calcium mercury fluoride (CaHg3F8) (Pm-3m) by HSE06 -> calculated energy band gap 3.68 eV
AuSe2 (P63/mmc) by HSE06 -> calculated energy band gap 0.00 eV
Hf-Pt-Cu-Zn compound HfPtCuZn (F-43m), fixed TaPtCuZn cell by HSE06 -> calculated energy band gap 0.00 eV
francium palladium hydride (Fr2PdH6) (Fm-3m), under 3 GPa pressure by PBEsol+D3(BJ) -> calculated energy band gap 2.96 eV
CaCdO2 (P4/mmm) by WC -> calculated energy band gap 0.34 eV; vs expt.: Cd0.5Ca0.5O (alloy, Fm-3m): optical gap 2.83 eV
hafnium niobium sulfide (HfNb3S8) (C2/m) by HISS -> calculated energy band gap 0.00 eV
TaNb2W2Mo (Amm2) by GAM -> calculated energy band gap 0.00 eV
BeSiP2 (I-42d) by r2SCAN+D3(BJ) -> calculated energy band gap 1.46 eV
Sc4RuCo (I422) by SOGGA -> calculated energy band gap 0.00 eV
Li2ZnAsS4 (I-42m) by r2SCAN+SOC -> calculated energy band gap 0.00 eV
magnesium yttrium selenide (MgY4Se7) (Cm), [010] axis strained uniaxially by +3% by DD-RSH-CAM -> calculated energy band gap 1.74 eV
Mg2CoAl3 (P63/mmc) by PBEsol -> calculated energy band gap 0.00 eV
ordered MgS0.5Te0.5 (P3m1), +2.25% (0001) biaxial strain by CAM-B3LYP -> calculated energy band gap 5.13 eV
Zn-Ru-Ga compound ZnRuGa (Cmcm) by PBEsol -> calculated energy band gap 0.00 eV
ordered AlP0.5Sb0.5 (P-4m2), -1% (110) biaxial strain by HSE06 -> calculated energy band gap 1.18 eV
ordered In0.5Ga0.5Te (I4/mcm), [100] axis strained uniaxially by -0.5% by PBEsol -> calculated energy band gap 0.00 eV
Ga4AlN4As (I-4m2), under 10 GPa pressure by r2SCAN-L -> calculated energy band gap 0.00 eV
Pd-Au-Ni-Sn compound PdAuNiSn2 (P3m1), -0.5% (10-10) biaxial strain by LDA (VWN) -> calculated energy band gap 0.00 eV
Cu-Ag compound CuAg3 (Pm-3m) by HSE06 -> calculated energy band gap 0.00 eV
cesium cadmium chloride (CsCdCl3) (P6_3/mmc) by rev-vdW-DF2 -> calculated energy band gap 3.61 eV; vs expt.: CsCdCl3 (hexagonal perovskite, P63/mmc): optical gap 5.13 eV (nanostructure, diffuse reflectance UV-vis)
InGaAl2P2Sb2 (P2), +1.2% biaxial strain in the (001) plane by M06 -> calculated energy band gap 1.32 eV
Hf-Au-Ga compound HfAuGa (F-43m) by HSE12 -> calculated energy band gap 0.93 eV
Ga2PBi (P-4m2) by r2SCAN -> calculated energy band gap 0.00 eV
Sc-Nb-Ru compound ScNbRu4 (F-43m) by r2SCAN -> calculated energy band gap 0.00 eV
Pb2TeCl2 (C2/m) by DD-r2SCANH -> calculated energy band gap 2.75 eV
radium lanthanum ruthenium oxide (Ra2LaRuO6) (Fm-3m) by HSE06 (remark: not the ground state) -> calculated energy band gap 2.15 eV
Mg-Y-Cu compound Mg3YCu4 (P4/mmm) by HSE06 -> calculated energy band gap 0.00 eV
lanthanum gallium telluride (La2GaTe) (Cmcm) by HSE06 -> calculated energy band gap 0.00 eV
Ba-Ca-Ag-Sn compound BaCaAg2Sn2 (Imm2), under biaxial strain of -2.25% in the (100) plane, other dimensions fixed by HSE06 -> calculated energy band gap 0.00 eV
gallium aluminum nitride (GaAl2N3) (P6_3mc), +1% (0001) biaxial strain by HSE06 -> calculated energy band gap 4.52 eV; vs expt.: GaAl2N3 (alloy, P63mc): band gap 4.87 eV (film, optical transmittance and reflectance)
Cs2Ag2Cd2Te3Se (C2) by HSE06 -> calculated energy band gap 1.70 eV
Ru3Ga (Fm-3m) by r2SCAN+SOC -> calculated energy band gap 0.00 eV